crystal  symmetry  system  theory  remark  result  measured
tetragonal RhNi4Al5 (110)  P4/mmm, #123  d_slab = 8.2 Å  HSE06 hybrid DFT  doubtful: it includes the strain energy of another functional's geometry  surface formation energy 1.80 J/m²  -
monoclinic Sn4GeSi7  Cm, #8  neutral Sn vacancy defect (site 4 of 4), 36-atom simulation cell  HSEsol  -  electronic density of states near the Fermi level (within about 0.4 eV) 0.067 states/eV per atom  -
CrGaAl2  I4/mmm  neutral Ga-on-Cr antisite, 32-atom cell, from the pure elements  DFT (PBEsol)  -  defect formation energy 1.80 eV  -
tetragonal Ta2CrPd9  P4/mmm, #123  neutral Pd vacancy defect (site 2 of 4), 24-atom simulation cell  DFT (PBEsol)  -  average nearest-neighbor outward relaxation at the defect site -0.032 Å; maximum atomic displacement in the host lattice 0.066 Å  -
cubic Hf3TiN  Pm-3m, #221  -  MS-B86bl  -  computed energy band gap 0.00 eV  -
BaNb4O6  Cmmm  Ta substituting for Nb (5-fold site), 1 in 12  PBEsol+DMFT  -  maximum PM-phase persistent d-shell moment 0.161 μ_B; largest equal-time local magnetic moment of any d shell 1.546 μ_B  -
monoclinic Mg4Zn4S7Se  Pm, #6  neutral Zn vacancy defect (site 3 of 4), 32-atom simulation cell  DFT-LDA  -  computed largest energy gap near the Fermi level 1.545 eV; computed energy of the lowest unoccupied state relative to the highest occupied state 0.000 eV  -
orthorhombic BiF3  Cmcm, #63  -  PET-MAD-S 1.6 (machine-learned potential)  -  average volume per atom 13.5 Å^3/atom  BiF3 (Fm-3m): volume 12.10 Å³/atom (295 K, diffraction)
orthorhombic Sc2InN3  Pmmn, #59  -  DFT (PBEsol)  -  formation enthalpy -1.29 eV/atom  -
orthorhombic TlCrO2Cl2  Pmm2, #25  -  rVV10  -  maximum atom-resolved spin moment 2.523 μ_B  -
BaIrNiAs2  I-4m2  (100) surface, 4.0 Å film  HSE06 hybrid DFT  doubtful: it includes the strain energy of another functional's geometry  surface formation energy 0.69 J/m²  -
rhombohedral Pt2PdSi4  R-3m, #166  substitutional Ir impurity at the Pt site, sublattice concentration 1/8  DFT (PBEsol)  -  substitution energy -0.04 eV  -
monoclinic Tl3AsSe2S  Cm, #8  -  DFT (PBEsol)  -  hole conductivity effective mass (directional harmonic mean) 0.292 mₑ; max. Γ phonon freq. (computed cell) 335.2 1/cm; enthalpy of mixing ΔH_mix from the R3m end members Tl3AsSe3 and Tl3AsS3 1.768 meV per atom  -
monoclinic U3Cu4Ge4  C2/m, #12  substitutional Pb impurity at the Ge site (6-fold site), sublattice concentration 1/12  DFT (PBEsol)  -  substitution energy 1.32 eV  -
monoclinic Hf2PtS3Se3  Cm, #8  free-standing 2D crystal, 2-layer stack  HISS  doubtful  valence band maximum below the vacuum level 6.47 eV  -
orthorhombic Ti2ZnGe3 (110)  Amm2, #38  d_slab = 7.7 Å  DFT (PBEsol)  -  surface formation energy 1.47 J/m²  -
Ga2AlB3As6  P1  -  HSE06 hybrid DFT  -  computed largest energy gap near the Fermi level 1.069 eV; computed energy of the lowest unoccupied state relative to the highest occupied state 1.069 eV  -
tetragonal K2AuBr4  P4/mmm, #123  -  r2SCAN meta-GGA  -  electronic density of states near the Fermi level (within about 0.4 eV) 0.310 states/eV per atom  -
triclinic K2WO3S  P-1, #2  substitutional P impurity at the S site, sublattice concentration 1/4  HISS  doubtful  computed largest energy gap near the Fermi level 2.044 eV  -
triclinic MoWOsTe4  P-1, #2  -  PBEsol+U  -  average electron effective mass 0.77 mₑ  -
trigonal GeS  P3m1, #156  free-standing 2D crystal, 1-layer  DFT-LDA  -  computed Eg (direct) 2.684 eV  bulk GeS (Pnma): smallest direct gap 1.6 eV (single crystal, room-temperature absorption)
Pt5In  Cmmm  (010) surface, 17.9 Å film  HSE06 hybrid DFT  -  vacuum work function 5.58 eV  -
hexagonal TaRu3  P6_3/mmc, #194  -  r2SCAN+SOC  -  electronic density of states near the Fermi level (within about 0.4 eV) 1.110 states/eV per atom  -
monoclinic VNbO4 (110)  C2/m, #12  d_slab = 11.0 Å  r2SCAN+D3(BJ)-ATM  -  electron affinity 4.19 eV  -
hexagonal TiTaAlC  P-6m2, #187  -  rMS-RPBEl  -  electronic density of states near the Fermi level (within about 0.4 eV) 0.321 states/eV per atom  -
hexagonal Bi2Si3O9  P6_3/m, #176  substitutional Co impurity at the Bi site, sublattice concentration 1/4  DFT (PBEsol)  -  substitution energy 3.31 eV  -
rhombohedral CdCN2  R-3m, #166  substitutional Mn impurity at the Cd site, 6.25% Mn doping  TM  -  net magnetic moment of the simulation cell (spin only) 5.001 μ_B; maximum atom-resolved spin moment 4.447 μ_B  -
Hf2Au3Cu  -  (110) film, about 7 Å thick, with Pd for the outermost Au  HSE06 hybrid DFT  -  vacuum work function 4.17 eV  -
ZrSHBr  -  neutral Zr vacancy defect in a sheet, 48-atom simulation cell  r2SCAN meta-GGA  doubtful  valence band maximum below the vacuum level 5.21 eV  -
tetragonal Ag7Al  I4/mmm, #139  -  r2SCAN+SOC  doubtful: it includes the strain energy of another functional's geometry  formation enthalpy -0.02 eV/atom  -
orthorhombic Al2Co2Ni2CuAg  Cmmm, #65  -  DFT (PBEsol)  -  computed energy band gap 0.00 eV  -
Zr2BiAs  P63/mmc  In substituting for Bi, 1 in 8  r2SCAN meta-GGA  -  electronic density of states near the Fermi level (within about 0.4 eV) 0.454 states/eV per atom  -